revPBE run on Al2Hf4CN in P-3m1 finished: density of states within about 0.2 eV of the Fermi energy = 0.330 states/eV per atom
PBEsol run on InAgRb2Br6 in Fm-3m (remark: doubtful) finished: aggregate compressional wave velocity V_P = 2.961 km/s, S-wave velocity of the polycrystalline material = 1.349 km/s, θ_D from the mean sound velocity = 142.5 K
PBEsol run on stannite Cu2ZnGeSe4 in I-42m, +3% biaxial strain in the (001) plane, other dimensions held finished: average nearest-neighbor distance = 2.436 Å, minimum first-shell distance around Ge = 2.464 Å, longest Ge bond length in the first coordination shell = 2.464 Å
HSE06@PBE run on zinc indium telluride in I-4, +0.5% biaxial strain in the (001) plane finished: calculated bandgap = 1.66 eV [expt.: unstrained ZnIn2Te4 (I-4): band gap = 1.4 eV (roughly, a direct gap, at an unstated temperature, by optical absorption)]
PBE run on Ga3PAs2 in P3m1 finished: C33 = 140.8 GPa, C44 = 39.11 GPa, ν_VRH = 0.228, empirically predicted hardness H_V = 6.646 GPa, aggregate compressional wave velocity V_P = 5.127 km/s, S-wave velocity of the polycrystalline material = 3.045 km/s
GFN1-xTB (tight binding) run on ordered AlP0.5As0.5 in P3m1, -3% biaxial strain in the (11-20) plane finished: mean atomic volume = 20.8 A^3/atom
PBEsol run on Cd2PI in R3m, +2% uniaxial strain along [1-100] finished: ΔE vs. the undeformed cell = 1.763 meV per atom, stress along the uniaxial loading direction (positive for tension) = 0.995 GPa
EAM (force field) run on Ni7PdCoFe3 in Pmm2, +0.75% biaxial strain in the (001) plane finished: mean atomic volume = 11.5 A^3/atom
PBE run on beta-quartz silica, +1.6% biaxial strain in the (11-20) plane (remark: doubtful) finished: harmonic mean of the directional hole effective masses = 2.886 m0, ΔE vs. the undeformed cell = 4.477 meV per atom
PET-MAD-S 1.6 (machine-learned potential) run on Tl2Y2S3O in Pm, +2% biaxial strain in the (001) plane finished: ΔE vs. the undeformed cell = 6.670 meV per atom, mean biaxial stress (tension positive) = 2.161 GPa
GFN1-xTB (tight binding) run on B3P2As in Cm finished: B_0 = 159 GPa
PBEsol run on In4As3Sb in Cm, +1.6% uniaxial strain along [100], other dimensions held finished: ΔE vs. the undeformed cell = 2.200 meV per atom, stress along the uniaxial loading direction (positive for tension) = 1.480 GPa
SevenNet-l3i5 (machine-learned potential) run on PdPt3GeSi3 in Pm finished: E_f = -0.61 eV per atom
PET-OMat-S+D3(BJ) (machine-learned potential) run on AlBNAs in P-6m2 (remark: without LO-TO splitting) finished: top zone-centre optical mode = 942 cm⁻¹
WC run on InCuNi2Sb in P3m1 finished: E_f = -0.05 eV per atom
r2SCAN+rVV10 run on PbBr2 in Cmce, +2% biaxial strain in the (001) plane finished: mean atomic volume = 36.6 A^3/atom [expt.: unstrained PbBr2 (Pnma): volume = 30.32 Å³/atom (diffraction)]
PBE run on InGdN2 in R-3m, +1% biaxial strain in the (0001) plane finished: total magnetic moment per atom = 1.75 μB per atom
PBEsol run on Cd5S2SeTe2 in R3m, -1.5% uniaxial strain along [0001] finished: lowest zone-center optical phonon frequency (negative if imaginary) = 20.03 cm⁻¹
PBEsol run on hcp technetium, -1.2% uniaxial strain along [1-100] finished: density of states within about 0.2 eV of the Fermi energy = 0.967 states/eV per atom, mean Fermi speed = 5.232 10⁵ m/s, ΔE vs. the undeformed cell = 2.249 meV per atom, stress along the uniaxial loading direction (positive for tension) = -4.369 GPa
PET-OMat-S (machine-learned potential) run on Al2Cu3Ni2 in R3m, -3% biaxial strain in the (0001) plane finished: ΔE vs. the undeformed cell = 18.03 meV per atom, mean biaxial stress (tension positive) = -8.279 GPa
r2SCAN+D3(BJ) run on ordered Na2S0.5Se0.5 in P4/mmm, +2% biaxial strain in the (001) plane, other dimensions held finished: lowest zone-center optical phonon frequency (negative if imaginary) = 120.8 cm⁻¹
PBEsol run on Ti2HfSr3O9 in P4/mmm, +2.4% uniaxial strain along [001], other dimensions held finished: harmonic mean of the directional hole effective masses = 1.665 m0, ΔE vs. the undeformed cell = 7.095 meV per atom, stress along the uniaxial loading direction (positive for tension) = 7.618 GPa
PBEsol run on θ-alumina in C2/m, at 5 GPa finished: harmonic mean of the directional hole effective masses = 3.735 m0
PBE run on WNb in R-3m finished: mean atomic volume = 17.5 A^3/atom
LDA run on chair graphane (CH) finished: calculated lowest direct band-gap energy E_dir = 3.448 eV
LDA run on ordered Sn0.25Ge0.75S in Pm finished: mean atomic volume = 19.9 A^3/atom
PBE run on Sn2CSi in R3m, +1% biaxial strain in the (0001) plane finished: strain along the (0001) plane normal = -0.391 %
r²SCAN run on NbRuO4 in Cmmm finished: density of states within about 0.2 eV of the Fermi energy = 0.367 states/eV per atom, degree of spin polarisation around E_F = -68.73 %, maximum spin magnetic moment on a single atom = 0.983 μ_B
PET-OMAD-S (machine-learned potential) run on Hf3BC2 in I4/mmm, at 16 GPa finished: mean atomic volume = 11.9 A^3/atom
PBE run on TaBiPb2O6 in P4/mmm, at 6 GPa finished: volume change = -4.673 %
PET-OMat-S (machine-learned potential) run on Ni2Mo2W in C2/m, +2% uniaxial strain along [100], other dimensions held finished: ΔE vs. the undeformed cell = 6.573 meV per atom, stress along the uniaxial loading direction (positive for tension) = 7.366 GPa
LDA run on Zr2As3PS12 in Pm (remark: doubtful) finished: harmonic mean of the directional hole effective masses = 0.817 m0